B2 Mn5 Si1 in #140 by r²SCAN -> magnetization M 1.21 μB/atom; vs lab value: saturation moment per atom = 0.7664 μB (polycrystal, 5 K, SQUID magnetometry)
Cl2 H8 N4 Zn1 in #12 by HSE06 with spin-orbit coupling -> calculated band-gap energy 6.37 eV
sinoite (Si<sub>2</sub>ON<sub>2</sub>) by r²SCAN -> ρ<sub>calc</sub> 2.80 g/cm3, decomposition energy (negative if stable) -26 meV atom⁻¹, cohesive energy E<sub>c</sub> 6.18 eV/atom; vs lab value: density = 2.84 g/cm³ (sinoite, calculated density)
Ba4GaI3 in P2/c by r2SCAN+rVV10 -> maximum local moment m<sub>max</sub> 0.09 μ_B, J<sub>s</sub> 0.01 T, abs((N_↑ − N_↓)/(N_↑ + N_↓)) at E<sub>F</sub> 41 %